Simulation summary

## SbGaH6 [Fm-3m, No. 225]
SevenNet-0 (machine-learned potential) results
cell volume per atom: 10.5 Å3/atom

## ZnCd2MgTe4 [R3m, No. 160], R3m ordering, 40% unlike pairs
DFT-HSE06 results
cell volume per atom: 33.3 Å3/atom

## ZnBa2TeO6 [R-3m, No. 166]
DFT-r2SCAN results
cell volume per atom: 14.1 Å3/atom

## ZrSi [Cmmm]
r2SCAN+rVV10 results
cell volume per atom: 18.1 Å3/atom
experimental value: ZrSi (Cmcm): volume = 17.49 Å³/atom (diffraction)

## Cd4AtI7 [Cm, No. 8]
r2SCAN+rVV10 results
cell volume per atom: 36.2 Å3/atom

## AlCoFe2C [P4/mmm, No. 123], at 1.5 gigapascals
DFT-PBEsol results
cell volume per atom: 10.1 Å3/atom

## NiPt7 [Fm-3m, No. 225]
EAM (force field) results
cell volume per atom: 14.5 Å3/atom

## La3MgO [Pm-3m, No. 221], +1% strain applied along the [001] axis
MACE-MPA-0 (machine-learned potential) results
cell volume per atom: 26.6 Å3/atom

## HfAu2 [I4/mmm]
DFT-PBEsol results
cell volume per atom: 17.9 Å3/atom

## Sn4PdNiRu2Ta4 [I-4, No. 82]
r2SCAN+rVV10 results
cell volume per atom: 19.0 Å3/atom

## NiCo3 [R-3m, No. 166], -1.5% equibiaxial strain in (0001)
MEAM (force field) results
cell volume per atom: 10.8 Å3/atom

## Ni3CuAl2 [P3m1], -2.4% biaxial strain in the (11-20) plane
DFT-PBEsol results
cell volume per atom: 11.5 Å3/atom

## Al5In2Sb6As [R3m, No. 160], -4.5% equibiaxial strain in (0001)
DFT-PBEsol results
cell volume per atom: 28.0 Å3/atom

## CoGeO2 [Cm]
r2SCAN+rVV10 results
remark: not the ground state
cell volume per atom: 10.8 Å3/atom

## Si5Ge6C [P3m1, No. 156]
DFT-r2SCAN results
cell volume per atom: 19.9 Å3/atom

## InS [P63/mmc, No. 194]
rev-vdW-DF2 results
cell volume per atom: 26.8 Å3/atom
experimental value: InS (Pnnm): volume = 23.29 Å³/atom (diffraction)

## PtCo3Fe [P21/m, No. 11], at 4 gigapascals
DFT-r2SCAN results
cell volume per atom: 11.9 Å3/atom

## InPtNiMg [P4/mmm, No. 123]
DFT-PBEsol results
cell volume per atom: 15.3 Å3/atom

## Sn2CuSb3 [Cm, No. 8], +1% equibiaxial strain in (001)
PET-OMat-S (machine-learned potential) results
cell volume per atom: 33.0 Å3/atom

## ScAsSeTe2 [R-3m, No. 166]
rev-vdW-DF2 results
cell volume per atom: 26.7 Å3/atom

## NaC [Immm, No. 71]
DFT-PBEsol results
cell volume per atom: 17.4 Å3/atom
experimental value: volume = 18.05 Å³/atom (diffraction)

## AuNb4 [Fmmm, No. 69], -1.2% strain applied along the [001] axis
DFT-r2SCAN results
cell volume per atom: 17.7 Å3/atom

## Sn4Te3Se [Pm-3m, No. 221]
DFT-PBEsol results
cell volume per atom: 29.6 Å3/atom

## PdTi5 [P4/mmm, No. 123], -0.8% strain applied along the [001] axis
DFT-PBEsol results
cell volume per atom: 16.1 Å3/atom